First-principles data

Task: estimate the GGA-PBEsol result for Ce1 Co2 La1 Si2 [P4mm, No. 99] ((001) biaxial strain, ε = -0.5%).
Answer: net spin moment 0.24 μ_B/atom

Task: estimate the GGA-PBE result for Fe1 Mn1 Ni9 Pt1 [P4mm, No. 99] ((110) biaxial strain, ε = -1.6%).
Answer: net spin moment 0.98 μ_B/atom

Q: What does GGA-PBE give for Fe3Sn [Fm-3m] (spins ferromagnetic)?
A: The net spin moment is 1.64 μ_B/atom.
Experimentally, Fe3Sn (P63/mmc) has a net moment of 1.7 μB/atom (at 2 K, by SQUID magnetometry, on a single crystal).

Q: What does mBJ give for ScLaBiFeO6 [R3] (+0.8% biaxial strain in the (0001) plane)?
A: The net spin moment is 0.50 μ_B/atom.

Q: What does r²SCAN give for RbVF3 [Pm-3m]?
A: The net spin moment is 0.00 μ_B/atom.

Task: estimate the revPBE result for Ti1 Zn2 [P6₃/mmc, No. 194].
Answer: net spin moment 0.42 μ_B/atom

Task: estimate the optB88-vdW result for Fe6PtNi [P4/mmm] (-2% biaxial strain in the (001) plane).
Answer: net spin moment 2.08 μ_B/atom

Task: estimate the rev-vdW-DF2 result for Se1 Te1 V1 [P3̄m1, No. 164] (constrained to the MoSeTe lattice).
Answer: net spin moment 0.29 μ_B/atom